First-principles data

According to an independent-particle absorption spectrum (r2SCAN+D4, shifted to HSE06's gap), LiYP2Se6 [R3] (gap: HSE06, wavelength: 589, thickness: 500) has a calculated height of the onset of absorption above the band gap of 0.11 eV, a spread of the onset of absorption between polarisations of 0.07 eV, an absorption coefficient at 589 nm of 0.00 per μm and a limiting solar efficiency of a film 500 nm thick of 7.7 %.
Experiment gives Mg0.4Cd0.6Te (alloy, F-43m) a band gap of 2.35 eV (film, 5 K). According to DFT-HSE06, ordered Mg0.4Cd0.6Te [#160] has a calculated band gap of 1.99 eV.